Computed values

| crystal | space group | case | functional | remark | result | experiment |
|---|---|---|---|---|---|---|
| greenockite (CdS) | - | As-for-S substitution (AsS), 1 out of 18 | vdW-DF-cx | doubtful: the moment doesn't fit the electron count, so bands are partly filled on this k-mesh | net spin moment of the cell 0.750 μB; largest spin moment on one atom 0.316 μB | - |
| SnSi₁₁ | P4̄m2, #115 | neutral Si vacancy (VSi) (site 5 of 6), 24-atom host supercell | DFT-PBEsol | - | mean outward shift of the defect site's first shell of neighbours -0.145 Å; largest shift of a host atom 1.115 Å | - |
| K₂SnO₃ | Pnma, #62 | - | DFT-PBEsol | - | theoretical band gap 2.26 eV | - |
| Lu₄S₅O | C2, #5 | - | DFT-r2SCAN | - | volume 21.6 Å³/atom | - |
| rock-salt AlAs | Fm-3m | neutral As vacancy, 54-atom cell | DFT (LDA) | doubtful | density of states within about 0.4 eV of the Fermi level 0.316 states/eV per atom | - |
| (101̄0) SrMg₂FeH₈ surface | P3̄m1, #164 | 7.8 Å thick layer | MS2 | doubtful | electron affinity 1.69 eV | - |
| AlB2-type ZrB₂ | - | - | DFT-PBEsol | - | lattice constant a 3.156 Å; lattice constant c 3.508 Å; density 6.191 g/cm³; mean distance to the nearest neighbour 2.058 Å; mean distance from Zr to its 12 nearest neighbours 2.529 Å | a = 3.167, c = 3.531 Å (AlB2-type hexagonal (C32), ceramic, X-ray diffraction), density 6.12 g/cm³ (hexagonal) |
| CoP | - | (100) film, ~8 Å thick | DFT (LDA) | - | work function 5.33 eV | - |
| NiCuAl3 | P-3m1 | - | DFT-PBEsol | - | lowest optical phonon at the zone centre (negative if imaginary) 97.53 cm⁻¹ | - |
| CaRuO3 | Pnma | - | DFT-r2SCAN | - | density of states within about 0.4 eV of the Fermi level 0.313 states/eV per atom; spin polarisation near the Fermi level -88.30 %; largest spin moment on one atom 1.123 μB | - |
| (0 1 0) AgCuS surface | Pnma, #62 | 5.9 Å thick layer | DFT-PBEsol | - | electron affinity 3.99 eV | - |
| NbN | - | (10-10) film, ~10 Å thick | PBE+rVV10L | - | density of states within about 0.2 eV of the Fermi level 0.500 states/eV per atom | - |
| (1 1 0) WCoCuAl surface | P4mm, #99 | 3.9 Å thick layer | DFT-PBEsol | - | density of states within about 0.2 eV of the Fermi level 0.859 states/eV per atom; spin polarisation near the Fermi level -50.44 %; largest spin moment on one atom 0.933 μB | - |
| WTaS₂Se₂ | P6̄m2, #187 | - | rev-vdW-DF2 | - | density of states within about 0.4 eV of the Fermi level 0.359 states/eV per atom | - |
| L12 PtNi3 | Pm-3m | (111) surface, 6.3 Å film | DFT-r2SCAN | doubtful | density of states within about 0.2 eV of the Fermi level 0.927 states/eV per atom; spin polarisation near the Fermi level -80.55 % | - |
| WHfS4 | Imma | - | PET-OMAD-S (machine-learned potential) | - | formation energy -1.02 eV/atom | - |